Computed values

| formula | space group | system | theory | volume [Å³ per atom] | measured |
|---|---|---|---|---|---|
| monoclinic ScGe₂SbS₅ | No. 8 | - | HSE06 | 23.7 | - |
| tetragonal ordered Cs₀.₅Rb₀.₅Br | No. 123 | - | SCAN+rVV10 | 36.4 | - |
| cubic Sr₃AlO | No. 221 | - | HSEsol | 27.0 | - |
| orthorhombic MgGeZn₂SO₃ | No. 25 | - | PBEsol | 16.5 | - |
| trigonal Zr₃STe₅ | No. 156 | - | LDA | 26.3 | - |
| hexagonal Mg₃Rh₂CuIn₃ | No. 189 | - | HSE06 | 17.5 | - |
| orthorhombic ZnBiP | No. 24 | - | HSE06 | 23.8 | - |
| WAlO4 | Cmmm | +1% biaxial strain in the (001) plane | PBEsol | 10.0 | unstrained WAlO4 (C2/m): volume 9.78 Å³/atom (diffraction) |